Co3InPbS2 (R-3m), -1.5% biaxial strain in the (0001) plane / DFT-PBE / calculated lowest direct band-gap energy E$_{dir}$: 0.402 eV
Pt$_3$S$_3$Te$_2$Se, 2D slab, ε$_{biax}$ = +1% in plane / DFT-HSE06 / calculated lowest direct band-gap energy E$_{dir}$: 1.916 eV
TiS$_2$, 2D slab / RPBE / calculated lowest direct band-gap energy E$_{dir}$: 0.502 eV
4H-SiC (P63mc), +1.5% biaxial strain in the (0001) plane / DFT (LDA) / calculated lowest direct band-gap energy E$_{dir}$: 3.267 eV [expt.: unstrained SiC (3C, F-43m): smallest direct gap = 6.0 eV (298 K)]
tetragonal SrMgS$_2$ (P4/mmm, #123) / GW (G0W0 from LDA) / calculated lowest direct band-gap energy E$_{dir}$: 2.863 eV
orthorhombic ordered Si$_{0.5}$Sn$_{0.5}$ (Pmma, #51), biaxially strained by -1.2% in the (100) plane / DFT-HSE06 / calculated lowest direct band-gap energy E$_{dir}$: 0.163 eV
orthorhombic SnSeO$_5$ (Pnma, #62), using the SnSO$_5$ cell parameters / DFT-HSE06 / calculated lowest direct band-gap energy E$_{dir}$: 1.630 eV
rhombohedral Mg$_6$S$_4$TeSe (R3, #146) / HSE06@PBE / calculated lowest direct band-gap energy E$_{dir}$: 3.560 eV
ZrSnS$_4$, 2D slab, ε$_{biax}$ = +1% in plane / HSE06@PBE / calculated lowest direct band-gap energy E$_{dir}$: 1.830 eV
monoclinic ordered Cs$_{0.5}$Rb$_{0.5}$GeCl$_3$ (Pm, #6), -1.6% uniaxial deformation along [100] / DFT-HSE06 / calculated lowest direct band-gap energy E$_{dir}$: 4.634 eV
wurtzite Si$_{0.5}$Ge$_{0.5}$ / DFT-r2SCAN / calculated lowest direct band-gap energy E$_{dir}$: 0.656 eV
SnS$_2$, 2D slab / DFT-HSE06 / calculated lowest direct band-gap energy E$_{dir}$: 2.638 eV
trigonal ordered AlSe$_{0.25}$S$_{0.75}$ (P3m1, #156), using the Ga$_4$SeS$_3$ cell parameters / HSE06@PBE / calculated lowest direct band-gap energy E$_{dir}$: 3.076 eV
rhombohedral ordered In$_{0.5}$Ga$_{1.5}$O$_3$ (R3, #146), biaxially strained by -2.4% in the (0001) plane / DFT-PBE / calculated lowest direct band-gap energy E$_{dir}$: 2.500 eV [expt.: In0.5Ga1.5O3 (alloy, monoclinic beta-Ga2O3 type (dominant), C2/m): band gap = 4.55 eV (film)]
trigonal Sn$_2$PtS$_6$ (P$\bar{3}$m1, #164) / PBE+D3(BJ) / calculated lowest direct band-gap energy E$_{dir}$: 1.471 eV
In3Ga3WO12 (R3), +2% biaxial strain in the (0001) plane / HSE06@PBE / calculated lowest direct band-gap energy E$_{dir}$: 3.452 eV
monoclinic AuInCl$_4$ (C2/m, #12) / PBEsol+D3(BJ) / calculated lowest direct band-gap energy E$_{dir}$: 0.840 eV
orthorhombic MgSiN$_2$, biaxially strained by +0.8% in the (001) plane / DFT-PBE / calculated lowest direct band-gap energy E$_{dir}$: 4.312 eV [expt.: MgSiN2 (Pna21): smallest direct gap = 6.35 eV (film, optical transmittance)]
SnSi3 (P-4m2) / DFT-HSE06 / calculated lowest direct band-gap energy E$_{dir}$: 1.030 eV
tetragonal Pb$_2$ZrSnO$_6$ (P4/mmm, #123), using the Pb$_2$TiSnO$_6$ cell parameters / DFT-PBEsol / calculated lowest direct band-gap energy E$_{dir}$: 2.441 eV
trigonal GaAl$_2$N$_3$ (P3m1, #156), P3m1 chemical order, 17% hetero-pairs / HSE06@PBE / calculated lowest direct band-gap energy E$_{dir}$: 4.473 eV [expt.: GaAl2N3 (alloy, P63mc): band gap = 4.87 eV (film, optical transmittance and reflectance)]
trigonal ordered Cd$_{0.5}$Zn$_{0.5}$S$_{0.5}$Se$_{0.5}$ (P3m1, #156), biaxially strained by +1.5% in the (11$\bar{2}$0) plane / DFT-PBE / calculated lowest direct band-gap energy E$_{dir}$: 0.559 eV [expt.: Cd0.5Zn0.5S0.5Se0.5 (wurtzite, P63mc): band gap = 2.43 eV (film, 300 K, optical transmission)]
YScIn2N4 (Cm), +2% biaxial strain in the (100) plane, other dimensions held / revTPSS / calculated lowest direct band-gap energy E$_{dir}$: 0.982 eV
Zn5S4Se (R3m) / DFT-PBE / calculated lowest direct band-gap energy E$_{dir}$: 1.683 eV
monoclinic CdMg$_5$Te$_6$ (C2, #5) / GLLB-SC / calculated lowest direct band-gap energy E$_{dir}$: 2.128 eV
Cd4SiS6 (Cc) / HSE06@PBE / calculated lowest direct band-gap energy E$_{dir}$: 2.519 eV [expt.: band gap = 2.75 eV (monoclinic)]
InAlSb2 (P3m1), +1.8% shear strain between [11-20] and [0001] / GW (G0W0 from LDA) / calculated lowest direct band-gap energy E$_{dir}$: 0.845 eV
monoclinic ordered In$_{0.5}$Ga$_{0.125}$Al$_{0.375}$N (Cm, #8) / DFT-PBE / calculated lowest direct band-gap energy E$_{dir}$: 0.712 eV
trigonal YSc$_2$N$_3$ (P$\bar{3}$m1, #164) / RPBE (remark: doubtful: the gap is so narrow that the bands may be crossed or inverted) / calculated lowest direct band-gap energy E$_{dir}$: 0.779 eV
orthorhombic ZrSi$_2$O$_6$ (C222, #21) / PBE0 / calculated lowest direct band-gap energy E$_{dir}$: 7.721 eV
BN (Fmm2), at 3 GPa / DFT-HSE06 / calculated lowest direct band-gap energy E$_{dir}$: 5.895 eV [expt.: BN (hexagonal (layered), P63/mmc): smallest direct gap = 6.42 eV (film, 300 K, photocurrent excitation spectroscopy)]
orthorhombic MgHfTiO$_5$ (Amm2, #38), biaxially strained by -3% in the (100) plane / AM05 / calculated lowest direct band-gap energy E$_{dir}$: 3.318 eV